Simulation summary

formula, symmetry, system, functional, remark, cell volume per atom [Å³/atom], measured
Sb₂Te₃ (antimony telluride), No. 167, -, B1WC, -, 34.3, "Sb2Te3 (R-3m): volume 31.97 Å³/atom (302 K, diffraction)"
1T-Lu₂CCl₂, -, -, rVV10, -, 20.5, -
TaYMgBaO₆, No. 216, -, SevenNet-l3i5 (machine-learned potential), -, 13.1, -
SnGeSi₄, No. 8, -, SCAN, -, 22.5, -
MnLi₂SiSe₄, No. 121, +1.5% biaxial strain in the (001) plane, PET-OMat-S (machine-learned potential), -, 23.8, -
Al₂AgSe₄, No. 111, -, hybrid DFT (HSE06), -, 25.6, -
Mo₃VSSe₇, No. 6, -, rev-vdW-DF2, -, 20.0, -
BiMgNaI₆, No. 149, -, DFT (r2SCAN), -, 39.9, -
ZrGe2, P4/nmm, -, PET-OMAD-S (machine-learned potential), -, 18.5, ZrGe2 (Cmcm): volume 17.78 Å³/atom (diffraction)
MoPtS₄, No. 12, -, r²SCAN+rVV10, -, 18.8, -
TiTa₂Sr₃O₉, No. 164, -, DFT (LDA), -, 12.3, -
Mg3Hg3S4Te2, P3m1, -, DFT (r2SCAN), -, 27.4, -
Ag2ZnCl4, Fmm2, -, SevenNet-0 (machine-learned potential), doubtful: it relaxed to a cell whose proportions differ from the given one's by over 8%, 29.3, -
Ni₂PdCu₃Fe₆, No. 123, -, DFT (PBEsol), -, 11.5, -
Ga₂SSeTe, No. 8, -, DFT (PBEsol), -, 25.8, -
PdFe₃, No. 71, -, DFT (PBEsol), -, 12.3, PdFe3 (Pm-3m): volume 13.91 Å³/atom (diffraction)